K2Cr3S6 (C2/m, no. 12) by r2SCAN meta-GGA -> volumetric mass density 2.99 g cm⁻³, energy above the convex hull of competing phases 18 meV atom⁻¹, E_coh 3.88 eV per atom, N(EF) 0.43 per eV per atom
cubic AlAs by r2SCANh -> computed smallest valence-to-conduction band separation at the same k-point 3.15 eV, volumetric mass density 3.71 g cm⁻³, energy above the convex hull of competing phases -656 meV atom⁻¹ [experimental value: smallest direct gap 3.02 eV (300 K), density 3.76 g/cm³ (zincblende, calculated from lattice parameter)]
SrSi4O9 (P321, no. 150) by HSE06 hybrid DFT -> minimum vertical separation between the two lowest conduction bands near the CBM (HSE06, up to 5 eV) 0.76 eV
MnSiAsSe (I4/m) by r2SCAN meta-GGA -> volumetric mass density 3.79 g cm⁻³, energy above the convex hull of competing phases 263 meV atom⁻¹, E_coh 3.59 eV per atom, N(EF) 0.29 per eV per atom
KHf2S4 (P21/m), (12-2) surface by DFT (PBEsol) -> surface energy per unit area 0.43 J/m2
GeSi5N8 (Cc, no. 9) by r2SCAN meta-GGA -> formation energy per atom -1.08 eV per atom
RbW3O7F5 (C2/m) by r2SCAN+rVV10 -> volumetric mass density 6.01 g cm⁻³, energy above the convex hull of competing phases 42 meV atom⁻¹, E_coh 5.76 eV per atom
Pt2AuAl (Pmma, no. 51) by r2SCAN meta-GGA -> volumetric mass density 16.61 g cm⁻³, energy above the convex hull of competing phases 29 meV atom⁻¹, E_coh 5.24 eV per atom, N(EF) 0.24 per eV per atom
Cd17Te2 (P321, no. 150) by r2SCAN+rVV10 -> volumetric mass density 7.71 g cm⁻³, energy above the convex hull of competing phases 66 meV atom⁻¹, E_coh 1.50 eV per atom, N(EF) 0.21 per eV per atom
Sc2Se3 (R-3c, no. 167) by r2SCAN+rVV10 -> magnetization M 0.00 μB per atom
MgPdHg2 (I4/mmm, no. 139) by r2SCAN meta-GGA -> formation energy per atom -0.28 eV per atom
Sr3LaAlNb4SiO14 (P2_1, no. 4) by HSE06 hybrid DFT -> computed E_gap 2.34 eV
RaBaCuScO3Te (P4/nmm, no. 129) by r2SCAN+rVV10 -> volumetric mass density 6.90 g cm⁻³, energy above the convex hull of competing phases 45 meV atom⁻¹, E_coh 5.50 eV per atom
NiW4Mo3S14 (R3) by r2SCAN+rVV10 -> formation energy per atom -0.88 eV per atom
NaCa3CoO6 (C2/c, no. 15) by r2SCAN meta-GGA -> volumetric mass density 3.72 g cm⁻³, energy above the convex hull of competing phases 54 meV atom⁻¹, E_coh 4.93 eV per atom
BiAsO3 (P2_1/c, no. 14) by r2SCAN+rVV10 -> formation energy per atom -1.40 eV per atom
Ti2N (Fd-3m, no. 227), neutral vacant N site by r2SCAN meta-GGA -> net moment change per monovacancy (ΔM_vac) 0.00 Bohr magnetons
NiGaSi (F-43m, no. 216), (111) slab, sites: 2 by RPA, on RPBE's structures -> H adsorption energy (RPA) -0.49 eV
SbF3 (Ama2, no. 40) by HSE06+D3 -> mean atomic volume 16.2 Å3/atom [experimental value: volume 16.76 Å³/atom (diffraction)]
Hg2(BF4)F3 (C2/m, no. 12) by HSE06+D3 -> mean atomic volume 16.9 Å3/atom
MgBe2N2 (P-3m1, no. 164), start: r²SCAN by GW (G0W0@r2SCAN) -> computed E_gap 6.22 eV
Ca2Pd4Zn3 (Cmce) by r2SCAN meta-GGA -> formation energy per atom -0.66 eV per atom
CsTh2Sb3 (P-3m1, no. 164) by r2SCAN meta-GGA -> mean atomic volume 39.4 Å3/atom
SrCu2Al2 (I4/mmm), (116) surface by r2SCAN meta-GGA -> vacuum work function 3.36 eV